Simulation summary

* Zn₂RuTi₃ [#123]: r²SCAN N(E) within ~0.2 eV of E_F 0.405 states/eV per atom
* Pd₂Rh₅Ru [#139], neutral V(Pd), supercell size: 32 atoms, reference: pure elements: r²SCAN E_form 1.62 eV
* Ni2In3 [P-3m1], Ir substituting for In (6-fold site), 1 in 18: r2SCAN+SOC (remark: doubtful) substitution energy E_sub 1.48 eV
* SnPdZr [#62], (010) surface, film 9.0 angstroms in thickness: vdW-DF2 N(E) within ~0.2 eV of E_F 0.863 states/eV per atom
* copper germanium telluride, film with its surfaces parallel to the (010) planes, t ≈ 13 Å, outermost Te atoms replaced with S: BEEF-vdW vacuum work function 5.01 eV
* AgCu7 [P2/m]: LDA N(E) within ~0.4 eV of E_F 0.280 states/eV per atom
* MnNiSe2 [P-3m1], (10-10) surface, 12.6 Å film: LDA N(E) within ~0.2 eV of E_F 0.541 states/eV per atom, spin polarisation of the electronic states near the Fermi level 27.38 %, maximum local spin moment 3.762 μB
* Al₂Fe₃Si₃ [#2], Sn(Si) (6-fold site), site fraction 1/12: DD-PBE0 calculated maximum gap around the Fermi energy 0.400 eV, calculated energy gap between occupied and unoccupied states 0.400 eV [observed: undoped Al2Fe3Si3 (P-1): band gap = 0.18 eV (polycrystal, Arrhenius plot of resistivity)]
* SnIn₂GeTe₄ [#10], neutral Sn(Ge), supercell size: 32 atoms: r²SCAN N(E) within ~0.4 eV of E_F 0.387 states/eV per atom
* GaNiLa₂Si₂ [#44]: PET-OMat-S (machine-learned potential) minimum optical phonon frequency ω_min at the Γ point (imaginary modes negative) 77.21 1/cm
* FeMn2S4 [Cm], neutral Fe interstitial, 28-atom cell, from the pure elements: PET-OMat-S (machine-learned potential) (remark: doubtful) E_form 0.66 eV
* Sr₇Ba₂ [#162], neutral Ba(Sr) (next to 2 Ba and 10 Sr), Sr-rich limit, 27-atom supercell: r²SCAN E_form -0.07 eV
* NbZr₄N₄ [#87], (100) surface, film 14.1 angstroms in thickness: vdW-DF3-opt1 vacuum work function 2.85 eV
* Cu₃CaS₃ [#148], neutral Sᵢ, supercell size: 28 atoms, reference: pure elements: r2SCAN+rVV10 (remark: doubtful: it includes the strain energy of another functional's geometry) E_form 1.08 eV
* Sc2ZrNiAu2Al3 [Amm2]: PET-OMat-S (machine-learned potential) (remark: without LO-TO splitting) highest-frequency Γ mode without LO–TO splitting 287 1/cm
* RhPt2B [Pmmn], neutral Pt vacancy, 32-atom cell, from the pure elements: HSE06 (remark: doubtful: it includes the strain energy of another functional's geometry) E_form 1.57 eV